First-principles data

vdW-DF gives ordered Hf0.5Ti0.5Si (space group Pmc21) (+3% biaxial strain in the (001) plane) a DOS near EF (about ±0.4 eV) of 0.354 states/eV per atom.
In the lab, CoPt (P4/mmm) shows a density of 15.5 g/cm³ (equiatomic permanent-magnet alloy). PBEsol gives L11 CoPt (spins ferromagnetic) a lattice constant a of 2.664 Å, a lattice constant c of 12.74 Å, a density of 16.16 g cm⁻³ and an average nearest-neighbor distance ⟨dNN⟩ of 2.622 Å.
PET-OMAD-S+D3(BJ) (machine-learned potential) predicts that ordered W0.5Mo0.5Se2 (space group Pmmn) (-1.5% uniaxial strain along [001]) has a lowest Γ-point phonon frequency excluding acoustic modes (imaginary reported as negative) of 30.34 1/cm.
PBEsol predicts that WAl4 (space group Cm) (+1% biaxial strain in the (010) plane) (remark: doubtful) has a DOS near EF (about ±0.4 eV) of 0.284 states/eV per atom.
In experiments on SiC (27-layer polytype, R3m), the volume is 10.34 Å³/atom (diffraction). MACE-MPA-0 (machine-learned potential) gives SiC (space group R-3m) an average volume per atom of 11.0 Å³ per atom.
PBEsol predicts that a 2D form of VSnSe4 (+2% uniaxial strain along a shortest lattice vector, other dimensions held) has a DOS near EF (about ±0.2 eV) of 0.482 states/eV per atom, an E(ε) − E(0) of 1.857 meV per atom and an in-plane uniaxial stress (+ tensile, − compressive) of 0.931 N/m.
When C (Fd-3m) is measured, the bulk modulus is 442 GPa (cubic, 298 K). CHGNet 0.3.0 (machine-learned potential) gives cubic diamond (C) a bulk elastic modulus of 318 GPa.
PBE gives a sheet of AgGaSSe (on the lattice of InGaSSe) a DOS near EF (about ±0.2 eV) of 0.739 states/eV per atom.
rVV10 gives SnMoS4 (space group P-6m2) (remark: doubtful: the gap is so narrow that the bands may be crossed or inverted) a calculated energy gap of 0.02 eV.
PET-MAD-S 1.6 (machine-learned potential) predicts that Pb2NbZrO6 (space group P4/mmm) (-3% biaxial strain in the (001) plane) has an average volume per atom of 13.3 Å³ per atom.
r2SCAN+rVV10 gives MgTiO3 (space group Cm) a harmonic mean of the directional hole effective masses of 1.644 m0.
PET-OMat-S (machine-learned potential) predicts that ordered Hg0.5Zn0.5S0.5Se0.5 (space group P3m1) has an E_form of -0.43 eV atom⁻¹.